Simulation summary

At the DFT-HSE06 level, InGeSe (R3̄m) shows a volume of 29.2 Å³ per atom.

At the B3LYP level, Ba₃Zr₂O₇ (I4/mmm) shows a volume of 16.4 Å³ per atom.

At the DFT-r2SCAN level, B2 strontium monoxide shows a volume of 14.9 Å³ per atom. Experimentally, SrO (Fm-3m) has a volume of 17.18 Å³/atom (diffraction).

According to DFT-r2SCAN, PbIn₂O₅ (Cmcm) has a volume of 14.9 Å³ per atom.

At the r²SCAN+rVV10 level, ZrCo₃Si₂ (C2/m) shows a volume of 12.7 Å³ per atom.

At the DFT-r2SCAN level, Er₂Pd₃In (P3̄m1) shows a volume of 19.4 Å³ per atom.

At the DFT-r2SCAN level, YSc2Zn9 (R-3m) shows a volume of 16.5 Å³ per atom.

At the DFT-r2SCAN level, Ba₃Al₃N₅ (P1̄) shows a volume of 16.2 Å³ per atom.